Computed values

Task: estimate the DFT-r2SCAN result for CuCa$_{2}$O$_{2}$Cl$_{2}$ in I4/mmm.
Answer: enthalpy of formation -2.34 eV/atom

Q: What does r²SCAN+rVV10 give for InYSe$_{2}$ in R$\bar{3}$m?
A: The mean phonon frequency ⟨ω⟩ for Y atoms is 141 cm-1, the mean phonon frequency ⟨ω⟩ for In atoms is 51 cm-1 and the mean phonon frequency ⟨ω⟩ for Se atoms is 124 cm-1.

Task: estimate the DFT-HSE06 result for Ca$_{2}$PI in R$\bar{3}$m.
Answer: optical permittivity ε$_{opt}$ 5.32, optical refractive index 2.31, birefringence δ 0.055, normal-incidence reflectance below the band gap 0.156 and electronic polarizability α$_{e}$ 16.5 Å³ per formula unit

Q: What does DFT-r2SCAN give for Zn2InCr3S8 in R-3m?
A: The 1D u$_{rms}$(Zn) at 0 K is 0.046 angstrom, the 1D u$_{rms}$(In) at 0 K is 0.039 angstrom, the 1D u$_{rms}$(Cr) at 0 K is 0.041 angstrom and the 1D u$_{rms}$(S) at 0 K is 0.048 angstrom.

Task: estimate the DFT-HSE06 result for NiBiAgF$_{6}$ in P$\bar{3}$1c.
Answer: optical permittivity ε$_{opt}$ 2.65, optical refractive index 1.63, birefringence δ 0.099, normal-incidence reflectance below the band gap 0.057 and electronic polarizability α$_{e}$ 11.6 Å³ per formula unit

Q: What does DFT-r2SCAN give for SrNb8O14 in Pbam?
A: The mean on-site interatomic force constant (IFC) for Sr is 54 N/m, the mean on-site interatomic force constant (IFC) for Nb is 388 N/m and the mean on-site interatomic force constant (IFC) for O is 195 N/m.

Q: What does DFT-r2SCAN give for AgYGe in F$\bar{4}$3m?
A: The mean phonon frequency ⟨ω⟩ for Y atoms is 143 cm-1, the mean phonon frequency ⟨ω⟩ for Ag atoms is 117 cm-1 and the mean phonon frequency ⟨ω⟩ for Ge atoms is 141 cm-1.

Q: What does r²SCAN+U give for double perovskite MnZnLa$_{2}$O$_{6}$?
A: The mean on-site interatomic force constant (IFC) for La is 175 N/m, the mean on-site interatomic force constant (IFC) for Zn is 156 N/m, the mean on-site interatomic force constant (IFC) for Mn is 453 N/m and the mean on-site interatomic force constant (IFC) for O is 168 N/m.

Q: What does r²SCAN+SOC give for conduction electrons in Ti$_{2}$ZrPb$_{3}$O$_{9}$ in Cm?
A: The maximum S²σ/τ at 300 K is 13 ×10¹⁰ W/(m K² s), the maximum S²σ/τ at 600 K is 23 ×10¹⁰ W/(m K² s) and the maximum S²σ/τ at 900 K is 31 ×10¹⁰ W/(m K² s).

Task: estimate the DFT-r2SCAN result for SrSe$_{2}$O$_{5}$ in P$\bar{1}$ (600 K).
Answer: frequency below which phonons contribute 50% of κ$_{L}$ 35 cm-1 and frequency below which phonons contribute 90% of κ$_{L}$ 142 cm-1

Task: estimate the r²SCAN+rVV10 result for SnP$_{2}$S$_{6}$ in R3 (300 K).
Answer: heat-carrier mean free path (median) 76 nm, median group velocity of heat-carrying phonons 2.8 km/s and κ-weighted median phonon relaxation time 23 ps

Q: What does r²SCAN+U give for CaMn3O(PO4)3 in P21/m (at 300 K)?
A: The lattice contribution to the thermal conductivity parallel to a is 1.3 W/(m K), the lattice thermal conductivity along [010] is 3.2 W/(m K) and the lattice thermal conductivity along the c axis is 1.5 W/(m K).

Q: What does HSE06+SOC give for conduction electrons in Li$_{2}$Cs$_{2}$GeO$_{4}$ in P$\bar{1}$?
A: The thermoelectric power (TEP) at 600 K with doping of 1e+18 per cubic centimetre is -470 μV/K, the thermoelectric power (TEP) at 600 K with doping of 1e+19 per cubic centimetre is -276 μV/K and the thermoelectric power (TEP) at 600 K with doping of 1e+20 per cubic centimetre is -108 μV/K.

Q: What does DFT-r2SCAN give for Sn$_{2}$Rh$_{2}$La in P4/nmm?
A: The ρ$_{a}$(300 K) is 32 μΩ cm and the resistivity ρ$_{c}$ at T = 300 K is 110 μΩ cm.

Task: estimate the r²SCAN+rVV10 result for PtGeO$_{4}$ in C2/m.
Answer: heat capacity per unit mass at constant volume and 298 K 0.311 J/g·K

Task: estimate the DFT-r2SCAN result for GaCu$_{2}$BS$_{4}$ in I$\bar{4}$.
Answer: n$_{o}$ 2.744 and refractive index for light polarized along the c axis 2.734

Q: What does DFT-r2SCAN give for AgCaF$_{5}$ in P$\bar{1}$ (remark: has imaginary modes; without LO-TO splitting)?
A: The highest Γ-point phonon frequency is 599 cm-1.

Q: What does DFT-r2SCAN give for A15 Nb$_{3}$Sb?
A: The frequency of the highest phonon mode is 259 cm-1, the arithmetic mean of the phonon frequencies is 170 cm-1, the Debye temperature from the mean phonon frequency is 327 K, the largest phonon band gap is 0 cm-1, the zero-point energy is 31.7 meV/atom and the heat capacity per unit mass at constant volume and 298 K is 0.235 J/g·K.
In experiments on Nb3Sb (Pm-3n), the Debye temperature is 345 K (by calorimetry).

Task: estimate the r²SCAN+rVV10 result for ZrCeBa$_{3}$S$_{6}$ in R$\bar{3}$c (300 K).
Answer: heat-carrier mean free path (median) 34 nm, median group velocity of heat-carrying phonons 2.4 km/s and κ-weighted median phonon relaxation time 13 ps

Task: estimate the HSE06+SOC result for hole transport in PdCaSeO$_{6}$ in P312.
Answer: thermoelectric power (TEP) at 900 K with doping of 1e+18 per cubic centimetre 836 μV/K, thermoelectric power (TEP) at 900 K with doping of 1e+19 per cubic centimetre 638 μV/K, thermoelectric power (TEP) at 900 K with doping of 1e+20 per cubic centimetre 440 μV/K and thermoelectric power (TEP) at 900 K with doping of 1e+21 per cubic centimetre 247 μV/K

Task: estimate the r²SCAN+rVV10 and r²SCAN result for Bi$_{2}$Sr$_{4}$O in P2$_{1}$/m.
Answer: strongest IR peak position 414 cm-1, band strength A of the most intense IR absorption 832 km/mol, summed IR intensity ΣI_IR 2777 km/mol and maximum polar LO phonon wavenumber 437 cm-1

Q: What does DFT-r2SCAN give for ordered CdGeAs$_{0.5}$P$_{1.5}$ in C2?
A: The slope of the CB edge energy vs. temperature at T = 300 K in a fixed cell is -0.14 meV/K, the fixed-lattice zero-point renormalisation of the conduction band edge is -22 meV and the CB edge energy shift ΔE$_{c}$ at 300 K excluding lattice expansion is -52 meV.

Task: estimate the r²SCAN+U result for MoGaO$_{4}$ in I4$_{1}$md (600 K).
Answer: lattice contribution to the thermal conductivity parallel to a 5.9 W/(m K), lattice thermal conductivity along [010] 5.9 W/(m K) and lattice thermal conductivity along the c axis 5.9 W/(m K)

Task: estimate the DFT-r2SCAN result for SrGeS$_{2}$ in Pm (300 K).
Answer: third-order force as a percentage of the second-order force for classical thermal displacements 20, 4ph percentage of the scattering rate of heat-carrying modes 7 and 100 × κ$_{C}$/(κ$_{P}$ + κ$_{C}$) 5